Computed values

Within DFT-PBE, YScInN$_{3}$ [#107] is found to have a heat of formation of -1.0 eV/atom.
An isolated sheet of HfSnZr$_{2}$O$_{8}$ was studied in DFT-PBEsol, where its heat of formation equals -2.8 eV/atom.
Within MACE-MPA-0 (machine-learned potential), the (100) face of CoNi$_{4}$Si$_{10}$ [#12] (11.0 Å film) is found to have a specific surface energy of 1.4 J m-2.
VCr$_{3}$B$_{3}$C [#38] was studied in DFT-PBEsol, where its V/N equals 8 Å³/atom.
An isolated sheet of WMoSe$_{4}$ [#12] (3 layers) was studied in rVV10, where its ionization potential (IP) equals 5.0 eV.
The (100) face of YMnAl [#129] (4.2 Å film) was studied in DFT-PBEsol (remark: doubtful), where its electron work function equals 3.6 eV.
Within rev-vdW-DF2, an isolated sheet of CoNiBr$_{4}$ [#10] (1 layer) is found to have a conduction band minimum below the vacuum level of 5.9 eV.
Within DFT-PBEsol, a (110) film of Au (about 13 Å thick, with Pd for the outermost Au) is found to have a mean nearest-neighbor separation of 2.743 Å, a thickness excluding van der Waals radii of 11.01 Å and a nearest-neighbour separation between a substitutional atom and the host film of 2.670 Å.
Within DFT-PBE, Sn2Pt2SbS7 [Cm] (close pair) (remark: doubtful: it includes the strain energy of another functional's geometry) is found to have an E$_{int}$ of the pair (< 0 for attraction) of 0.376 eV.
MoWS$_{4}$ [#187] (under -1% of biaxial strain in the (0001) plane) was studied in DFT-HSE06, where its theoretical maximum bandgap in the neighbourhood of the Fermi energy equals 1.449 eV and its theoretical E$_{gap}$ (HOMO-LUMO) equals 1.449 eV. In experiments on unstrained MoWS4 (alloy, P63/mmc), the band gap is 1.4 eV (photoluminescence at ambient conditions).
Within DFT-PBE, the (11-20) surface of Pb3C2Ge [P3m1] (4.0 Å film) is found to have a mean nearest-neighbor separation of 2.317 Å, a separation of the film's two opposite outermost atomic planes of 3.364 Å and a smallest interatomic separation of 2.207 Å.
Within DFT-PBE, the (110) face of PtNiCu$_{2}$ [#25] (4.2 Å film) (remark: doubtful: it includes the strain energy of another functional's geometry) is found to have a specific surface energy of 1.8 J m-2.
The (100) face of MgAg$_{3}$ [#139] (4.1 Å film) was studied in DFT-PBE (remark: doubtful), where its electronic density of states near the Fermi level (within about 0.2 eV) equals 0.359 states/eV per atom.
ZrPtSi$_{2}$ [#31] was studied in optB88-vdW (remark: doubtful: it includes the strain energy of another functional's geometry), where its heat of formation equals -0.6 eV/atom.
Within DFT-PBEsol, a neutral silicon-on-germanium antisite defect (Si$_{Ge}$) (site 2 of 4) in SiGe$_{7}$ [#35] (under -1% of biaxial strain in the (110) plane, 32-atom cell, Si-rich) is found to have a defect formation energy of 0.0 eV.
The (10$\bar{1}$0) face of 2H-SiGe (13.6 Å film, hydrogen-capped) was studied in DFT-PBEsol, where its conduction band minimum below the vacuum level equals 3.7 eV.
Within DFT-PBE, the (110) face of NbBi [#109] (4.1 Å film) is found to have an electron work function of 4.3 eV.
The (110) face of Cd$_{2}$SSe [#123] (5.5 Å film) was studied in DFT-PBEsol, where its specific surface energy equals 0.3 J m-2.
A (110) film of RuIr (about 8 Å thick ({100} on the underlying cubic axes)) was studied in DFT (LDA), where its electronic density of states near the Fermi level (within about 0.2 eV) equals 1.207 states/eV per atom.
Within SevenNet-0 (machine-learned potential), monoclinic GaAlO$_{3}$ [#12] is found to have a V/N of 10 Å³/atom.
The (110) face of MoNiSi [#216] (4.0 Å film) was studied in DFT-PBE, where its theoretical band gap equals 0.0 eV.
Within PBE+D4, an isolated sheet of 4H-gallium selenide (1 layer) is found to have a conduction band minimum below the vacuum level of 3.9 eV. As measured, GaSe (phase not stated) has an electron affinity of 3.35 eV.
The (0001) face of corundum-type indium oxide [#167] (7.4 Å film) was studied in revPBE, where its conduction band minimum below the vacuum level equals 5.2 eV. Experimentally, In2O3 (Ia-3) has an electron affinity of 4.5 eV.
Within LAK, A15 trivanadium silicide [#223] is found to have an electronic density of states near the Fermi level (within about 0.4 eV) of 1.148 states/eV per atom.
Within DFT-PBE, PdTe$_{2}$ (palladium ditelluride) [#205] is found to have an a of 6.690 Å, a ρ of 8.021 g cm⁻³, a mean nearest-neighbor separation of 2.767 Å and a smallest interatomic separation of 2.767 Å. Measurements on PdTe2 (Cd(OH)2 (C6) type, P-3m1) find a density of 8.33 g/cm³ (single crystal, pycnometry).
AlInN$_{2}$ [#166] was studied in DFT-PBEsol, where its a equals 3.076 Å and its c-axis lattice parameter equals 15.26 Å.
The (110) face of CsCl-type LiPb (22.7 Å film) was studied in DFT-r2SCAN (remark: doubtful: it includes the strain energy of another functional's geometry), where its specific surface energy equals 0.5 J m-2.
Sc$_{2}$InAlGaN$_{5}$ [#12] was studied in DFT-PBEsol, where its ρ equals 5.854 g cm⁻³, its mean nearest-neighbor separation equals 2.156 Å, its a equals 25.30 Å, its b lattice parameter equals 3.105 Å, its c-axis lattice parameter equals 5.378 Å and its β (conventional cell) equals 94.06 deg.
Within DFT (LDA), the neutral nitrogen vacancy (V$_{N}$) (site 1 of 2) in Hf$_{5}$CN$_{4}$ [#166] (30-atom cell, from the pure elements) (remark: doubtful: it includes the strain energy of another functional's geometry) is found to have a defect formation energy of 4.4 eV.
Within optB88-vdW, the (010) face of InSn [#12] (8.2 Å film) is found to have a theoretical band gap of 0.0 eV. Experimentally, bulk InSn (phase not stated) has a band gap of 0 eV (a metal, no gap).
Within PET-MAD-S 1.6 (machine-learned potential), the (010) surface of InGaAlN3 [Cm] (9.8 Å film) is found to have a specific surface energy of 1.8 J m-2.
SnGeSi$_{4}$ [#44] was studied in DFT-PBEsol, where its heat of formation equals 0.1 eV/atom.